Calculated properties

crystal & space group & case & experiment & functional & volume [Å³ per atom] \\
\hline
Zr2Pt2GeSi & R3m & - & - & PBEsol & 18.9 \\
yttrium aluminum selenide (Y$_{2}$Al$_{2}$Se) & No. 166 & - & - & PBEsol & 22.3 \\
C$_{3}$Si$_{11}$ & No. 160 & - & - & PBEsol & 15.2 \\
gold tin antimonide (Au$_{2}$SnSb) & No. 166 & (11$\bar{2}$0) plane strained biaxially by -1.5% & - & PET-OMat-S (machine-learned potential) & 23.5 \\
Zr8Pt2CuNi & I4/mmm & - & - & MACE-MPA-0 (machine-learned potential) & 19.6 \\
Ca$_{3}$SiO & No. 221 & - & Ca3SiO (Pnma): volume 20.98 Å³/atom (diffraction) & r2SCAN & 20.7 \\
2H-ZnSe & - & (11$\bar{2}$0) plane strained biaxially by -1% & unstrained ZnSe (P63mc): volume 22.39 Å³/atom (diffraction) & PBEsol & 22.2 \\
AlB$_{2}$N$_{3}$ & No. 115 & external pressure of 1.5 GPa & - & HSE06 & 7.2 \\
B4PSb3 & R3m & - & - & LDA & 15.9 \\
barium silicide (BaSi$_{2}$) & No. 141 & - & BaSi2 (P-3m1): volume 25.20 Å³/atom (diffraction) & PBEsol & 24.6 \\
In$_{3}$AlP$_{3}$Sb & No. 25 & - & - & PBEsol & 26.1 \\
platinum nickel selenide (PtNiSe$_{4}$) & No. 12 & - & - & r2SCAN+D3(BJ) & 19.3 \\